## Ba2Pd5Ag5 (space group Pmmm)
r2SCAN meta-GGA results
average QTAIM atomic volume of Ba: 25.2 Å³
average QTAIM atomic volume of Pd: 20.8 Å³
average QTAIM atomic volume of Ag: 18.9 Å³

## ordered Hf0.5Ti0.5O2 (space group P21212)
r2SCAN meta-GGA results
shear modulus μ: 90.4 GPa
E: 238 GPa
ν: 0.32
mass per unit volume: 7.15 g/cm³
B: 218 GPa
universal anisotropic index: 0.28
experiment: Hf0.5Ti0.5O2 (Pbcn): density 7.21 g/cm³; Hf0.5Ti0.5O2 (columbite-type (alpha-PbO2), disordered cations, Pbcn): bulk modulus 147 GPa (ceramic, 300 K, high-pressure x-ray diffraction)